Computed values

Task: estimate the hybrid DFT (HSE06) result for gamma-lithium iodate.
Answer: electronic permittivity 3.04, refractive index 1.74, birefringence 0.135, reflectance below the gap 0.073 and electronic polarisability 6.88 Å³ per formula unit
In the lab, LiIO3 (P63) shows an electronic permittivity of 3.61 (in the basal plane, measured optical dielectric tensor). In the lab, LiIO3 (hexagonal, P63) shows a refractive index of 1.883 (at 633 nm). In the lab, LiIO3 (α, P63) shows a size of the birefringence of 0.1406 (single crystal, at 1060 nm).

Task: estimate the r2SCAN with spin–orbit coupling result for holes in Ag1 As1 Ba1 (P63/mmc) (remark: The undoped crystal's own electrons and holes change the coefficient by 10 μV/K or more up to 10¹⁸ per cm³ at 600 K and up to 10¹⁹ at 900 K, and the second set's often at heavier doping and lower temperature too. Those values hang on the gap, and on giving electrons and holes the same relaxation time. r2SCAN usually makes a gap too narrow. HSE06 gives these bands a gap of 0.65 eV).
Answer: Seebeck coefficient at 900 K (doping 1e+18 per cm³) 116 μV/K, Seebeck coefficient at 900 K (doping 1e+19 per cm³) 253 μV/K and Seebeck coefficient at 900 K (doping 1e+20 per cm³) 153 μV/K